Simulation summary

Task: estimate the PET-OMAD-S (machine-learned potential) result for SnAuAg (R3̄m, #166).
Answer: energy of formation -0.06 eV per atom

Task: estimate the v2-sregTM result for AlMo (Pmma, #51).
Answer: density of states within about 0.2 eV of the Fermi level 0.558 states/eV per atom and mean Fermi velocity 5.219 10⁵ m/s

Task: estimate the optB88-vdW result for Zr2SSeTe2 (Pm).
Answer: volume 28.1 Å³ per atom

Q: What does BLYP give for In₃Pd₂ (P3̄m1, #164) (uniaxial strain ∥ [0001]: +1.2%)?
A: The volume is 22.9 Å³ per atom.

Task: estimate the DFT-r2SCAN result for ScCu₂CrN (P4/mmm, #123).
Answer: calculated band gap 0.00 eV

Q: What does GLLB-SC give for NiAs-type BaO (P63/mmc) (+2% biaxial strain in the (10-10) plane)?
A: The calculated smallest direct gap is 5.404 eV.
Experimentally, unstrained BaO (NaCl type, Fm-3m) has a smallest direct gap of 3.98 eV (single crystal, 2 K, direct gap at X point).

Task: estimate the RPA@r2SCAN result for aluminium tantalate (Cmmm, #65) (remark: doubtful: it includes the strain energy of another functional's geometry).
Answer: energy of formation -3.14 eV per atom

Q: What does r2SCAN+rVV10 give for CrV₃Zr₄Ge₄ (C2/m, #12) (pressurized to 10 GPa)?
A: The volume is 15.7 Å³ per atom.

Task: estimate the r2SCAN+rVV10 result for NiPtCo₄ (P6/mmm, #191) (pressurized to 6 GPa).
Answer: density of states within about 0.2 eV of the Fermi level 0.735 states/eV per atom, spin polarisation near the Fermi level -65.25 % and largest spin moment on one atom 2.070 μB

Task: estimate the r2SCAN+D3(BJ)-ATM result for TaK₂RbSe₄ (I4̄2m, #121).
Answer: energy of formation -1.27 eV per atom

Q: What does PET-OMat-S (machine-learned potential) give for GaIrS (Pmn2₁, #31)?
A: The energy of formation is -0.40 eV per atom.

Task: estimate the PET-MAD-S 1.6 (machine-learned potential) result for PbGeSTe (Cm, #8).
Answer: volume 28.4 Å³ per atom

Q: What does DFT-PBEsol give for TaHf₃C₄ (I4/mmm, #139) (remark: without LO-TO splitting)?
A: The top optical phonon is 659 cm⁻¹.

Task: estimate the DFT-r2SCAN result for VP2 (C2/m) (-1.6% uniaxial strain along [001]).
Answer: calculated band gap 0.00 eV

Task: estimate the DFT-PBEsol result for ordered chalcopyrite zinc tin phosphide (uniaxial strain ∥ [001]: +0.8%).
Answer: lowest optical phonon at the zone centre (negative if imaginary) 79.97 cm⁻¹

Task: estimate the DFT-r2SCAN result for Zn₂HgMg₂Se₅ (R3m, #160) (remark: without LO-TO splitting).
Answer: top optical phonon 326 cm⁻¹

Q: What does DFT (LDA) give for ZrHf₂S₂Te₂Se₂ (C2/m, #12)?
A: The density of states within about 0.4 eV of the Fermi level is 0.200 states/eV per atom.

Q: What does G0W0+BSE give for CdAgPO₄ (I4̄, #82) (constrained to the NaCdPO₄ lattice)?
A: The binding energy of the lowest direct exciton is 0.864 eV and the refractive index at 589 nm with excitons is 1.718.

Task: estimate the PET-MAD-S 1.6 (machine-learned potential) result for FrBiBr6 (R-3) (+1.5% biaxial strain in the (11-20) plane).
Answer: volume 36.1 Å³ per atom

Task: estimate the DFT (LDA) result for AgAuZnGeTe4 (I-4).
Answer: calculated band gap 0.00 eV

Task: estimate the DFT-HSE06 result for MoInOCl4 (C2).
Answer: calculated band gap 1.25 eV

Q: What does DFT-PBEsol give for AgNa₂Cl₃ (Immm, #71) ((001) plane strained biaxially by -1%)?
A: The energy relative to the unstrained cell is 0.682 meV/atom and the mean in-plane stress, positive in tension is -0.517 GPa.

Task: estimate the DFT-r2SCAN result for HfZrGe2O8 (Cm) (at 5 GPa).
Answer: lowest optical phonon at the zone centre (negative if imaginary) 89.96 cm⁻¹, mean electronic relative permittivity 3.890 and long-wavelength refractive index (mean over directions) 1.972

Task: estimate the DFT-PBEsol result for KSbSe2 (C2/c) (remark: without LO-TO splitting).
Answer: top optical phonon 211 cm⁻¹

Task: estimate the DFT-HSE06 result for Pd₃W (P6₃/mmc, #194).
Answer: elastic constant C33 433.9 GPa, elastic constant C44 73.45 GPa, Poisson's ratio (Hill average) 0.334, longitudinal speed of sound in a polycrystal 5.082 km/s, transverse speed of sound in a polycrystal 2.539 km/s and elastic Debye temperature 345.9 K

Task: estimate the N12 result for ruthenium metal (uniaxial strain ∥ [0001]: -1.5%).
Answer: volume 13.3 Å³ per atom
Experimentally, unstrained Ru (P63/mmc) has a volume of 13.57 Å³/atom (diffraction).

Task: estimate the DFT-PBEsol result for IrPbF₆ (R3̄, #148) (remark: doubtful).
Answer: lattice constant a 5.426 Å

Task: estimate the DFT-PBEsol result for Zn₄Pt₃Pd (P4/mmm, #123).
Answer: lowest optical phonon at the zone centre (negative if imaginary) 54.03 cm⁻¹

Q: What does DFT-PBEsol give for Nb2Cr3Mo (R-3m) (+0.5% biaxial strain in the (0001) plane)?
A: The density of states within about 0.2 eV of the Fermi level is 1.233 states/eV per atom, the energy relative to the unstrained cell is 0.668 meV/atom and the mean in-plane stress, positive in tension is 1.313 GPa.

Task: estimate the r2SCAN+SOC result for ZnYCa (Cm, #8).
Answer: volume 28.2 Å³ per atom

Task: estimate the DFT-HSE06 result for Ti3TaCN3 (P4/mmm).
Answer: lowest optical phonon at the zone centre (negative if imaginary) 197.3 cm⁻¹

Task: estimate the DFT-PBEsol result for TaAu₃S₃Te (R3m, #160) (remark: doubtful).
Answer: mean electronic relative permittivity 8.245, mean lattice thermal conductivity at 300 K 1.301 W/(m K), lattice thermal conductivity across the c axis at 300 K 1.298 W/(m K), lattice thermal conductivity along the c axis at 300 K 1.308 W/(m K), mean lattice thermal conductivity at 300 K with a single isotope of each element 1.301 W/(m K) and long-wavelength refractive index (mean over directions) 2.872